At the r2SCAN+rVV10 level, AgPb₂BS₄ (space group #38) shows a calculated band gap of 1.34 eV.

At the GGA-PBE level, Co₃Sn₂S₂ (space group #166) shows a calculated band gap of 0.00 eV. Experiment gives it a band gap of 0 eV (metallic, no gap).